Calculated properties

| Compound | Space group | System | Theory | V/N [Å^3/atom] | experiment |
|---|---|---|---|---|---|
| SrNb2Se4 | P21/m, No. 11 | - | r²SCAN+rVV10 | 24.4 | - |
| Rb3Mo2O8 | C2/c, No. 15 | - | r²SCAN+U | 19.6 | - |
| K8Ba8Nb7ReS32 | Pm, No. 6 | NSP calculation | HSEsol | 28.0 | - |
| CsAlI4 | Pnma, No. 62 | - | r²SCAN+rVV10 | 46.3 | - |
| NaTi2SnB3 | P-3m1, No. 164 | - | r²SCAN | 13.5 | - |
| Ba2Sr4C9 | C2/m, No. 12 | - | r²SCAN | 18.4 | - |
| full-Heusler ScPd2Sn | - | - | r²SCAN | 17.5 | volume = 17.19 Å³/atom (diffraction) |
| Tb4WGa12 | Im-3m, No. 229 | - | r²SCAN | 18.8 | - |
| KSr7V4O16TeBr | P1 | - | r²SCAN | 18.4 | - |
| Ti9B4C7 | R-3m | - | r²SCAN | 9.7 | - |
| Mg3SiTe | R-3m | - | r²SCAN+rVV10 | 25.7 | - |
| monoclinic Ag2CO3 | - | - | r²SCAN | 12.5 | volume = 12.57 Å³/atom (diffraction) |
| Se2O5 | P21/c, No. 14 | - | r²SCAN+rVV10 | 15.2 | volume = 15.85 Å³/atom (diffraction) |
| Ru4Pt3 | R-3m, No. 166 | - | r²SCAN | 14.3 | - |
| BaCO3 | R3m | - | r²SCAN+rVV10 | 14.4 | BaCO3 (Pnma): volume = 15.23 Å³/atom (diffraction) |
| 2H-CuInO2 | - | - | r²SCAN | 13.7 | CuInO2 (R-3m): volume = 13.60 Å³/atom (diffraction) |
| MoPt | P4/nmm, No. 129 | NSP calculation | r²SCAN | 15.4 | - |
| Pd20Sn13 | C2, No. 5 | - | r²SCAN | 17.6 | - |
| CaZr12C8O8 | R-3m, No. 166 | - | r²SCAN | 14.2 | - |
| simple hexagonal Sn | - | - | r²SCAN+rVV10 | 27.0 | Sn (I41/amd): volume = 27.05 Å³/atom (diffraction) |
| SrPd3O4 | Pm-3n, No. 223 | - | r²SCAN+rVV10 | 12.3 | volume = 12.36 Å³/atom (diffraction) |
| AgI | Fm-3m, No. 225 | - | r²SCAN+rVV10 | 27.9 | AgI (P6mm): volume = 34.45 Å³/atom (diffraction) |
| CaCu16In8B7Se31Br | P1 | - | r²SCANh | 21.2 | - |
| Tl2ThTe3 | Pnma, No. 62 | - | r²SCAN+rVV10 | 37.6 | - |